Calculated properties

With r2SCAN+rVV10, we obtain for Sn3GeSe4 (Cm) a mean atomic volume of 31.3 Å3/atom. With DFT-r2SCAN, we obtain for InAlPSb (P3m1) (on the lattice of InAlAsSb) a mean NN distance of 2.535 angstrom and a mean P-site bond distance (CN = 4) of 2.584 angstrom. Calculations on Al6PAs4Sb (Pmm2) with DFT-r2SCAN yield a transverse elastic wave velocity in the polycrystal of 3.459 km/s and a Debye temperature ΘD from the average sound velocity of 399.7 K. Calculations on Mg2Zn3Te5 (I-4m2) with BLYP (remark: doubtful: it includes the strain energy of another functional's geometry) yield a ΔEf of -0.73 eV/atom. Calculations on Mg3HgO4 (Imm2) with RS-DDH yield a calculated energy gap of 2.73 eV. Calculations on MgHg2Zn3S6 (P3m1) (2 GPa) with evGW0@r2SCAN yield a calculated minimum direct band gap of 2.022 eV. Calculations on Sc2In2Y3N7 (R3m) with PET-OMat-S (machine-learned potential) yield a mean atomic volume of 13.3 Å3/atom. With DFT-PBEsol, we obtain for β-cristobalite-type GeO2 (I-42d) (uniaxial strain ∥ [001]: +1.2%) a mean atomic volume of 16.1 Å3/atom. Experimentally, unstrained GeO2 (P42/mnm) has a volume of 9.26 Å³/atom (diffraction). With PET-OMAD-S (machine-learned potential), we obtain for InAlGa3PAs4 (Cm) a ΔEf of -0.32 eV/atom. With DFT-r2SCAN, we obtain for RbKMgH4 (I4mm) (15 GPa) a softest optical mode frequency at q = 0 (negative if unstable) of 116.9 1/cm, a one-third of the trace of the high-frequency dielectric tensor of 3.316, a directionally averaged long-wavelength refractive index of 1.821 and a Δn (ne − no) of -0.016. With DFT-PBEsol, we obtain for FrK2I2Cl (Cm) (remark: doubtful) a hole conductivity effective mass (directional harmonic mean) of 1.646 m₀. With PBEsol+DMFT, we obtain for RuW3CN3 (Amm2) a largest local d moment surviving at long times in the paramagnet of 0.171 μB, a max. d-shell μ_inst of 1.559 μB and a QP mass enhancement of 1.091. With WC, we obtain for RbMgH2F (P4/mmm) a calculated energy gap of 2.54 eV. With LAK, we obtain for BeOsSn (I4mm) an effective mass of electrons of 0.48 m₀. Calculations on Sr3CaMg2 (P4/mmm) with SCAN (remark: doubtful: it includes the strain energy of another functional's geometry) yield a ΔEf of -0.03 eV/atom. Calculations on Sc3GaInN5 (Imm2) with SevenNet-0 (machine-learned potential) yield a ΔEf of -1.14 eV/atom. Calculations on MgTa2O6 (P42/mnm) (+1.6% uniaxial strain along [110]) with DFT-HSE06 (remark: without LO-TO splitting) yield a maximum zone-center phonon frequency (no LO-TO splitting) of 893 1/cm. With DFT-r2SCAN, we obtain for TiRuNiAl (F-43m) a mean atomic volume of 13.2 Å3/atom. Calculations on K2PdSe2 (Immm) with DFT-PBEsol yield a softest optical mode frequency at q = 0 (negative if unstable) of 64.77 1/cm. Calculations on AuIn2AsTe2 (I-4m2) with PBEsol+D3 yield a mean atomic volume of 31.0 Å3/atom. Calculations on In3Al3NP5 (P3m1) (uniaxial strain ∥ [1-100]: +1%) with DFT-r2SCAN yield a mean atomic volume of 21.4 Å3/atom. Calculations on Al2PSb (P3m1) (1 GPa) with GAM yield a calculated minimum direct band gap of 0.380 eV. Calculations on B20 PtAl (P213) (+3.6% axial strain along [111] at fixed cross-section) with AM05 yield an electronic DOS in a window of about ±0.2 eV centered on the Fermi energy of 0.217 states/eV per atom, an E(ε) − E(0) of 16.26 meV/atom and a uniaxial stress (+ tensile, − compressive) of 9.771 GPa. Calculations on BaMn2Bi2 (P-3m1) with DFT (LDA) (remark: not the ground state) yield a magnetic moment of 1.83 μ_B/atom.